First-principles data

hybrid DFT (HSE06) run on Ag4CuIn [P3m1, no. 156] finished: computed band gap = 0.00 eV
HSEsol run on O3TiZn [P-1, no. 2] finished: computed band gap = 4.90 eV; vs experiment: O3TiZn (R-3): band gap 3.1 eV
DD-r²SCANH run on GeHfO4 [Cmmm, no. 65], +3% biaxial (001) strain at constant perpendicular cell length finished: computed band gap = 3.86 eV
hybrid DFT (HSE06) run on B6Hf2Mg [P6/mmm, no. 191] finished: computed band gap = 0.00 eV
hybrid DFT (HSE06) run on MgCdHg3Te5 [R3m] finished: computed band gap = 0.58 eV
revPBE0 run on Ga3In2N7Sc2 [R3m, no. 160], at the lattice parameters of Sc2In2Al3N7 finished: computed band gap = 2.71 eV
DFT (PBEsol) run on Ni3Si3Ti2Zr [P3m1, no. 156], +3% biaxial (0001) strain at constant perpendicular cell length finished: computed band gap = 0.60 eV
MS-B86bl run on IrSrZn [Imma, no. 74] finished: computed band gap = 0.00 eV
M06-HF run on CdAs2 [I4122], -0.8% uniaxial strain along [110] finished: computed band gap = 5.36 eV; vs experiment: unstrained CdAs2 (I4122): band gap 1.0 eV (298 K)
HISS+SOC run on As2BeIn2P2Sn [C2, no. 5], 3 GPa finished: computed band gap = 1.76 eV
HSE12s run on HfZrCGe [P-6m2] finished: computed band gap = 0.00 eV
rSCAN run on Mo3S5Te [P31m, no. 157], at the lattice parameters of Hf3S5Te (remark: doubtful: a control may not isolate what it is meant to, or may not be quite as described) finished: computed band gap = 0.00 eV
DFT (r2SCAN) run on H2HfSe [R3m, no. 160], (0001) in-plane biaxial strain of -2.25% finished: computed band gap = 0.66 eV
B1WC run on Al2GaInP4 [Pmm2, no. 25] finished: computed band gap = 2.24 eV
HSE06+D3(BJ) run on SSe2TeZr2 [Cm, no. 8], uniaxial strain ∥ [010]: -1.5%, transverse dimensions constant finished: computed band gap = 0.00 eV
hybrid DFT (HSE06) run on ordered Si2.5Ge0.5C2 [I-4m2, no. 119] finished: computed band gap = 0.00 eV
hybrid DFT (HSE06) run on Ca2N3Ta [C2/c, no. 15] finished: computed band gap = 2.27 eV
HSE06+D3(BJ) run on AlGaO3 [R3m, no. 160], 1.5 GPa finished: computed band gap = 4.39 eV; vs experiment: AlGaO3 (alloy, R-3c): band gap 6.45 eV (film, XPS energy-loss onset)
DFT (LDA) run on HfO8PbZr2 [I-42m, no. 121], 7.5 GPa finished: computed band gap = 2.27 eV
HISS run on Hg2Pb4SnTe7 [R3m, no. 160] (remark: doubtful: so small a gap may close between the k-points) finished: computed band gap = 0.02 eV
DFT (r2SCAN) run on SnTi3 [Pm-3m, no. 221] finished: computed band gap = 0.00 eV
HISS+SOC run on MgPt2Al [I4/mmm], on the lattice of MgPt2In finished: computed band gap = 0.00 eV
SCAN run on As3B3GaSb [P3m1, no. 156] finished: computed band gap = 0.16 eV
LDA (VWN) run on SrPdAl3 [Fmm2] finished: computed band gap = 0.00 eV